Calculations on 3C-aluminium nitride with r2SCAN meta-GGA yield a volume per atom of 10.5 Å³ per atom. In the lab, AlN (P63mc) shows a volume of 10.43 Å³/atom (diffraction).
With DFT (PBEsol), we obtain for GaBPAs (P3m1) (-1.6% biaxial strain in the (0001) plane) a volume per atom of 16.2 Å³ per atom.
With RPBE, we obtain for TaMoC$_2$ (R-3m) a volume per atom of 11.0 Å³ per atom.
Calculations on ordered In$_{0.5}$Ga$_{0.5}$S$_{0.25}$Se$_{0.75}$ (P3m1) (-3% uniaxial strain along [11-20]) with SevenNet-0+D3(BJ) (machine-learned potential) yield a volume per atom of 26.1 Å³ per atom.
Calculations on ordered W$_{0.5}$Mo$_{0.5}$N (Pmm2) (-0.75% uniaxial strain along [100]) with PET-OMAD-S (machine-learned potential) yield a volume per atom of 10.0 Å³ per atom.
With MEAM (force field), we obtain for CoCu (P3m1) (+1% biaxial strain in the (0001) plane) a volume per atom of 11.7 Å³ per atom.
Calculations on ordered Hf$_{0.5}$Zr$_{0.5}$SiO$_4$ (I-4m2) (-3% biaxial strain in the (110) plane) with PET-OMat-S (machine-learned potential) yield a volume per atom of 10.8 Å³ per atom.
Calculations on fcc cobalt metal with DFT (PBE) yield a volume per atom of 10.9 Å³ per atom. In the lab, Co (Fm-3m) shows a volume of 11.17 Å³/atom (diffraction).
With PBE+D3(BJ), we obtain for Hf$_2$ZrSiSe$_8$ (Amm2) (at 0.5 GPa) a volume per atom of 24.3 Å³ per atom.
With PBEsol+D3(BJ), we obtain for strontium tin oxide (Cmcm) a volume per atom of 12.9 Å³ per atom. When SrSnO3 (Pnma) is measured, the volume is 13.07 Å³/atom (diffraction).
Calculations on Cu2Cd5 (P63/mmc) with PBE+D3(BJ) yield a volume per atom of 18.0 Å³ per atom.
With DFT (PBEsol), we obtain for Zr2CoCuSn2 (P3m1) a volume per atom of 18.1 Å³ per atom.
With SevenNet-0 (machine-learned potential), we obtain for ordered Sn$_{0.75}$Ge$_{0.25}$O$_2$ (Cmmm) a volume per atom of 11.8 Å³ per atom.
Calculations on ordered Zr$_{0.8}$Hf$_{0.2}$O$_2$ (R-3m) (+2% biaxial strain in the (0001) plane) with DFT (PBEsol) yield a volume per atom of 11.0 Å³ per atom.
With DFT (PBEsol), we obtain for Mg4SnSiO8 (P3m1) (+1% uniaxial strain along [0001]) a volume per atom of 11.3 Å³ per atom.
Calculations on fcc elemental tin with GFN1-xTB (tight binding) yield a volume per atom of 20.1 Å³ per atom. Experimentally, Sn (I41/amd) has a volume of 27.05 Å³/atom (diffraction).
Calculations on Ag3In4Sn (Pm) (+1% uniaxial strain along [001]) with DFT (PBEsol) yield a volume per atom of 22.3 Å³ per atom.
Calculations on GeSi$_2$N$_4$ (R3m) with DFT (PBEsol) yield a volume per atom of 8.8 Å³ per atom.
Calculations on 2H-WSe2 (P63/mmc) (+0.8% biaxial strain in the (0001) plane) with PET-OMAD-S+D3(BJ) (machine-learned potential) yield a volume per atom of 19.1 Å³ per atom. As measured, unstrained WSe2 (P63/mmc) has a volume of 20.15 Å³/atom (diffraction).
With DFT (PBEsol), we obtain for La3BiAl2O9 (P4/mmm) a volume per atom of 12.8 Å³ per atom.
With PET-MAD-S 1.6+D3(BJ) (machine-learned potential), we obtain for ordered W$_{0.5}$Mo$_{0.5}$S$_{1.5}$Se$_{0.5}$ (Cm) (-2% biaxial strain in the (100) plane) a volume per atom of 17.9 Å³ per atom.
Calculations on Ta$_3$VSe$_{10}$ (Pm) with DFT-LDA yield a volume per atom of 26.2 Å³ per atom.
With DFT-LDA, we obtain for ordered In$_{0.5}$Ga$_{0.25}$Al$_{0.25}$Sb (Pmm2) (-1% uniaxial strain along [010]) a volume per atom of 30.7 Å³ per atom.
With PET-OMat-S (machine-learned potential), we obtain for TaW$_3$C$_2$ (P6$_3$/mmc) a volume per atom of 13.0 Å³ per atom.